Simulation summary

LAK predicts that the (110) surface plane of cadmium telluride (7.0-Å-thick slab) has an ionization energy of 5.49 eV. Experiment gives it an ionisation energy of 5.78 eV ((110) face). DFT-LDA predicts that the (11-20) surface of Al2NP in P3m1 (5.2 Å film) has an ionization energy of 5.49 eV. DFT (PBE) gives a sheet of Zr2Se3S an ionization energy of 5.76 eV. r2SCAN meta-GGA gives the (11-20) surface plane of Mg3SSeTe in #156 (8.5-Å-thick slab) an ionization energy of 6.01 eV. DFT (PBE) predicts that the (001) surface plane of rutile (titanium dioxide) (5.9-Å-thick slab) has an ionization energy of 6.82 eV. In the lab, the (001) surface of TiO2 (P42/mnm) shows an ionisation energy of 7.36 eV (single crystal, (001) face, photoelectron spectroscopy). r2SCAN meta-GGA gives a sheet of ZrNCl in R-3m (1 layer) an ionization energy of 6.92 eV. DFT-LDA gives the (010) surface of FeNiB2 in P21/m (7.5 Å film) (remark: doubtful) an ionization energy of 5.50 eV. HSE06@PBE predicts that the (010) surface plane of monoclinic gallium(III) sulfide (6.6-Å-thick slab) has an ionization energy of 6.82 eV. PBE0@PBE predicts that the (001) surface of rock-salt ZnO in Fm-3m (12.8 Å film) has an ionization energy of 6.94 eV. Experimentally, ZnO (P63mc) has an ionisation energy of 7.82 eV (photothreshold). DFT (PBEsol) gives the (010) surface plane of ordered NbAs0.5P0.5 in #7 (14.3-Å-thick slab) an ionization energy of 4.10 eV. optB88-vdW gives the (110) surface plane of chalcopyrite zinc tin antimonide (4.4-Å-thick slab) an ionization energy of 4.83 eV. HSEsol gives the (11-20) surface of In2GaAs3 in P3m1 (8.4 Å film) an ionization energy of 5.40 eV. DFT (PBE) predicts that the (11-20) surface plane of BaNa2S2 in #164 (6.8-Å-thick slab) has an ionization energy of 4.14 eV. r2SCAN meta-GGA predicts that the (110) surface plane of ordered Sc0.5Al0.5N in #123 (8.6-Å-thick slab) has an ionization energy of 3.73 eV. PBE+D3(BJ) gives the (010) surface plane of BaSeS in #9 (4.8-Å-thick slab) an ionization energy of 5.41 eV. DFT (PBE) gives the (010) surface plane of m-hafnium oxide (10.4-Å-thick slab) (remark: doubtful: the cell's symmetry or starting geometry may have kept it from a lower structure) an ionization energy of 3.68 eV. DFT (PBE) predicts that a sheet of InAl2Se2S (remark: doubtful) has an ionization energy of 5.92 eV. HSE06@PBE predicts that a sheet of TaNbMo2O11 in #160 (thickness of 2 layers) (remark: doubtful) has an ionization energy of 9.91 eV. HSE06@PBE predicts that the (010) surface plane of ordered In0.5Ga0.5P0.5As0.5 in #8 (8.1-Å-thick slab) has an ionization energy of 5.49 eV. DFT (PBEsol) predicts that the (001) surface of GeSiO4 in P21/c (9.4 Å film) has an ionization energy of 7.18 eV. optB86b-vdW gives the (001) surface of diamond cubic Si in Fd-3m (17.8 Å film, hydrogen-capped) an ionization energy of 5.00 eV. DFT (PBE) predicts that a sheet of In2Sb4Se6Te3 has an ionization energy of 5.19 eV. PBE+D3(BJ) predicts that the (010) surface plane of Sn2SiGe3 in #8 (6.3 Å layer with hydrogen surface passivation) has an ionization energy of 4.75 eV. DFT-LDA predicts that a sheet of TlI in Cmcm (2 layers) has an ionization energy of 5.37 eV. As measured, TlI (Cmcm) has an ionisation energy of 5.6 eV (photoelectric emission).